Calculations on the Ta-Co compound Ta2Co [I4/mcm, #140] (ε_biax = +1% in the (110) plane) with r2SCAN (remark: without LO-TO splitting) yield a top optical phonon of 316 cm⁻¹.
Calculations on BrI3Sn [P21, #4] (under an applied pressure of 4 GPa) with r²SCAN+D3(BJ) (remark: doubtful; without LO-TO splitting) yield a top optical phonon of 267 cm⁻¹.
Calculations on the Mo-Al compound Mo3Al5 [Fmm2, #42] with PBEsol (remark: doubtful: it relaxed to a cell whose proportions differ from the given one's by over 8%; without LO-TO splitting) yield a top optical phonon of 358 cm⁻¹.
With PBEsol, we obtain for the Li-Au-Cu compound Li5AuCu4 [Cmmm, #65] (remark: without LO-TO splitting) a top optical phonon of 455 cm⁻¹.
Calculations on SSeSn3Te3Zn2 [Cm, #8] with PET-MAD-S 1.6 (machine-learned potential) (remark: without LO-TO splitting) yield a top optical phonon of 335 cm⁻¹.
With PET-OMAD-S (machine-learned potential), we obtain for Ag2ZnSnS4 [I-4] (remark: without LO-TO splitting) a top optical phonon of 332 cm⁻¹.
Calculations on AsB4NP2 [Pm, #6] with PBEsol (remark: without LO-TO splitting) yield a top optical phonon of 895 cm⁻¹.
With r2SCAN, we obtain for GeSb4SiZn2 [I-4, #82] (remark: without LO-TO splitting) a top optical phonon of 332 cm⁻¹.
Calculations on GeS4Sc2 [R-3m, #166] (keeping the Sc2GeSe4 lattice) with r²SCAN+D3(BJ) (remark: without LO-TO splitting) yield a top optical phonon of 346 cm⁻¹.
With PET-OMAD-S (machine-learned potential), we obtain for the Au-Sn compound Au5Sn [C2, #5] (remark: without LO-TO splitting) a top optical phonon of 140 cm⁻¹.
With PET-OMat-S+D3(BJ) (machine-learned potential), we obtain for rock-salt CaO [Fm-3m, #225] (+3% strain along [110], no Poisson relaxation) (remark: without LO-TO splitting) a top optical phonon of 282 cm⁻¹. Experimentally, unstrained CaO (Fm-3m) has a highest zone-centre phonon of 295 cm⁻¹ (infrared dielectric response).
With r2SCAN, we obtain for InO [I4/mmm] (remark: without LO-TO splitting) a top optical phonon of 529 cm⁻¹.